Simulation summary

- K2FeC4O4 (Fddd), Os substituting for Fe, 1 in 4: DD-PBE0 computed widest gap near the Fermi level 5.528 eV, computed gap between filled and empty levels 5.528 eV
- SnAl$_{2}$O$_{4}$ (No. 40), neutral V$_\text{O}$ (site 1 of 3), 42-site supercell: HSE06 computed widest gap near the Fermi level 3.368 eV, computed gap between filled and empty levels 3.368 eV
- Ag$_{2}$HgSiS$_{2}$Se$_{2}$ (No. 42): B3PW91 computed widest gap near the Fermi level 1.375 eV, computed gap between filled and empty levels 1.375 eV
- La$_{2}$Ti$_{2}$SiO$_{9}$ (No. 12): GW (G₀W₀@r2SCAN) computed widest gap near the Fermi level 4.678 eV, computed gap between filled and empty levels 4.678 eV
- WAlO$_{4}$ (No. 12), As$_\text{O}$ (site 3 of 3), 1-in-24 replacement: PBE0 computed widest gap near the Fermi level 1.707 eV, computed gap between filled and empty levels 1.707 eV, net spin moment of the cell 1 μB, largest spin moment on one atom 0.228 μB
- LiTlZnSe$_{2}$ (No. 156), S$_\text{Se}$ (next to 1 Li and 3 Zn), 1-in-12 replacement: DD-r2SCANH computed widest gap near the Fermi level 1.793 eV, computed gap between filled and empty levels 1.793 eV
- HgIn$_{4}$P$_{4}$S (No. 160), Se$_\text{S}$, 1-in-4 replacement: HSE06 computed widest gap near the Fermi level 1.130 eV, computed gap between filled and empty levels 1.130 eV
- cadmium diphosphide (No. 33): LDA computed widest gap near the Fermi level 1.362 eV, computed gap between filled and empty levels 1.362 eV; vs measured: CdP2 (P43212): band gap 2.02 eV (single crystal, 293 K)
- Ba$_{5}$Bi$_{2}$OTe (No. 123), P$_\text{Te}$, 1-in-4 replacement: HSE06 computed widest gap near the Fermi level 1.152 eV, computed gap between filled and empty levels 0.000 eV
- RbSnCl$_{2}$I (No. 2): sX-LDA computed widest gap near the Fermi level 2.421 eV, computed gap between filled and empty levels 2.421 eV
- Cu$_{2}$FeSiSe$_{4}$ (No. 42), neutral Cu$_\text{Fe}$, 32-site supercell: r2SCAN (remark: doubtful: the moment doesn't fit the electron count, so bands are partly filled on this k-mesh) computed widest gap near the Fermi level 0.583 eV, computed gap between filled and empty levels 0.000 eV
- ordered chalcopyrite zinc tin phosphide, Bi$_\text{P}$, doped with 25% bismuth: HSE06 computed widest gap near the Fermi level 0.766 eV, computed gap between filled and empty levels 0.766 eV; vs measured: undoped ZnSnP2 (I-42d): band gap 1.66 eV (298 K, direct)